First-principles data

* rhombohedral BiSc3O6 (R-3): r2SCAN meta-GGA formation enthalpy -3.0 eV atom⁻¹
* Ag4HgSi2S7 (Cc): r2SCAN meta-GGA formation enthalpy -0.4 eV atom⁻¹
* monoclinic Ca2Co3O8 (C2/m), no spin: r2SCAN meta-GGA atomic volume 11 Å^3/atom
* Gd2S3-type Y2O3 (Pnma), F_i: the study of a defect (r²SCAN, against HSE06's band edges, with one trapped carrier's self-interaction removed) defect formation energy at mid-gap under the most favorable growth conditions 1.82 eV, fluorine interstitial defect formation energy relative to the pure element, with the Fermi level at midgap -1.93 eV
* orthorhombic MgPtSi (Pnma), compare: mixture: DFT-LDA band gap calculated within the local density approximation 0.00 eV; vs lab value: MgPtSi (phase not stated): band gap 0 eV (a metal, no gap)
* monoclinic Mn2Sn (C2/m): r2SCAN meta-GGA shear modulus 36 GPa, modulus of elasticity in tension 92 GPa
* KSi3As3 (Pbam): HSE06 hybrid DFT theoretical minimum direct energy gap 2.07 eV
* triclinic Ca5Ge3O11 (P-1): r2SCAN meta-GGA ρ_calc 3.80 g/cm3, energy relative to competing phases 10 meV atom⁻¹, cohesive energy (E_coh) 5.53 eV atom⁻¹
* orthorhombic HfGe (210) surface (Pnma): GGA-PBEsol surface energy per unit area 1.3 J/m2
* HfTeSe (P3m1): r²SCAN+D4 atomic volume 29 Å^3/atom
* orthorhombic Zr3Rh5 (111) surface (Cmcm): r2SCAN meta-GGA H adsorption energy (r2SCAN) -0.90 eV, S adsorption energy (r2SCAN) -2.716 eV, r²SCAN adsorption energy difference ΔE_H* − ΔE_S* 1.82 eV
* hexagonal ordered GaSe0.75S0.25 (0001) surface (P6_3mc): HSE06, as a correction to r²SCAN+rVV10 (remark: from the mean of two unlike faces) HSE06 ionization potential 5.55 eV, depth of the HSE06 conduction band edge below the vacuum level at the most stable surface 3.77 eV
* perovskite YRuO3 (121) surface: r2SCAN meta-GGA ionization potential 4.5 eV
* monoclinic Ag2TiO3 (31-1) surface (C2/c): r2SCAN meta-GGA surface energy per unit area 0.6 J/m2
* trigonal BaSn3O4 (P-3m1): r2SCAN meta-GGA theoretical band gap 1.6 eV
* LaInO3 (Ibca): r²SCAN+rVV10 atomic volume 16 Å^3/atom; vs lab value: LaInO3 (Pnma): volume 13.97 Å³/atom (295 K, diffraction)